| Compound | Symmetry | System | Functional | Remark | Result | experimental value |
|---|---|---|---|---|---|---|
| cubic perovskite potassium nickel trifluoride | - | - | GGA-PBE | - | volume 13 Å^3/atom | - |
| TaK2SbO6 | #123 | - | PET-MAD-S 1.6 (machine-learned potential) | - | Hill shear modulus 127.9 GPa; Hill Young's modulus EH 309.1 GPa; c11 400.5 GPa; c12 64.39 GPa; c13 64.46 GPa; c33 403.9 GPa | - |
| Hf2CaBaO6 | #123 | - | GGA-PBE | - | E_f -3.3 eV atom⁻¹ | - |
| BiSbSeTe2 | Cm | +4.5% biaxial strain in the (001) plane | PET-OMat-S+D3(BJ) (machine-learned potential) | - | volume 32 Å^3/atom | - |
| Fe2SbO5 | #141 | - | CHGNet 0.3.0 (machine-learned potential) | - | wavenumber of the lowest-lying optical phonon at the Brillouin zone centre (negative if imaginary) -410.0 cm⁻¹ | - |
| Zn3CdTe4 | #160 | - | GGA-PBE | - | mass density 5.449 g/cm^3; nearest-neighbor distance averaged over all atoms 2.696 Å; a-axis length 4.445 Å; c lattice constant 43.75 Å; mean Te-site bond distance (CN = 4) 2.728 Å | - |
| Mo2SSe3 | P3m1 | +1.5% biaxial strain in the (0001) plane, other dimensions held | LDA | - | ΔE vs. the undeformed cell 6.298 meV/atom; mean biaxial stress (tension positive) 3.641 GPa | - |
| B2 NiAl | Pm-3m | +3.6% uniaxial strain along [001] | MACE-MPA-0 (machine-learned potential) | - | ΔE vs. the undeformed cell 3.458 meV/atom; uniaxial stress (tension positive) 2.333 GPa | - |
| ZrHf3S5Se3 | #6 | - | PBE+D3(BJ) | - | minimum distance from Zr to its nearest neighbors 2.548 Å; first-shell Zr bond distance (max.) 2.684 Å | - |
| NiRu | #166 | - | optB86b-vdW | - | N(E) within ~0.2 eV of EF 1.306 states/eV per atom; mean Fermi speed 3.682 10⁵ m/s | - |
| Zn3Mg3S4Se2 | #8 | cell parameters taken from Mg3Cd3S4Se2 | PBE0@PBE | - | computed bandgap 2.6 eV | - |
| CoAu2Ag | C2/m | +0.8% uniaxial strain along [100] | GGA-PBEsol | - | a-axis length 9.200 Å; lattice constant b 2.767 Å; c lattice constant 4.967 Å; mass density 15.01 g/cm^3; nearest-neighbor distance averaged over all atoms 2.701 Å; minimum distance from Co to its nearest neighbors 2.680 Å | - |
| AlGaInSb3 | #44 | +0.5% strain applied along the [001] axis | PBE+D3 | - | ΔE vs. the undeformed cell 0.113 meV/atom; uniaxial stress (tension positive) 0.232 GPa | - |
| ZnMgSi2O6 | #146 | - | GGA-PBEsol | without LO-TO splitting | top zone-centre optical mode 770 cm⁻¹ | - |
| AgInI2 | - | sheet, +0.8% uniaxial strain along a shortest lattice vector | GGA-PBE | - | computed Eg^dir 2.274 eV | - |
| InNi2Sb | #4 | at p = 9 GPa | LDA | - | volume 15 Å^3/atom | - |
| Ga3In3P5As | #156 | shear strain of +4.5% between the [1-100] and [0001] directions | PBE0@PBE | - | computed bandgap 1.3 eV | - |
| low quartz (silica) | - | (0001) plane strained biaxially by +2.4%, remaining dimensions unchanged | GGA-PBEsol | - | static k value 5 | unstrained SiO2 (quartz, P3121): static permittivity = 4.58 |
| AlGaIn2Sb4 | #25 | - | GGA-PBEsol | - | wavenumber of the lowest-lying optical phonon at the Brillouin zone centre (negative if imaginary) 40.48 cm⁻¹ | - |
| GaInP2 | #156 | P3m1 ordering, 12% unlike pairs | PET-MAD-S 1.6 (machine-learned potential) | - | total energy with respect to the P3m1 configuration with 25% unlike-atom pairs -0.319 meV/atom | - |
| GaGe2SbTe5 | #156 | (0001) plane strained biaxially by +1.5%, remaining dimensions unchanged | rVV10 | - | N(E) within ~0.2 eV of EF 0.335 states/eV per atom; ΔE vs. the undeformed cell 3.763 meV/atom; mean biaxial stress (tension positive) 1.312 GPa | - |
| Sn2SSe3 | P3m1 | - | r2SCAN+D3(BJ) | - | volume 25 Å^3/atom | - |
| double perovskite strontium magnesium tungstate | #87 | +2% biaxial strain parallel to (001) | GGA-PBE | - | computed Eg^dir 3.003 eV | unstrained Sr2MgWO6 (I4/m): optical gap = 3.6 eV (at room temperature, from the onset of optical absorption) |
| SnSiC2 | #156 | - | PET-MAD-S 1.6 (machine-learned potential) | - | E_f 0.4 eV atom⁻¹ | - |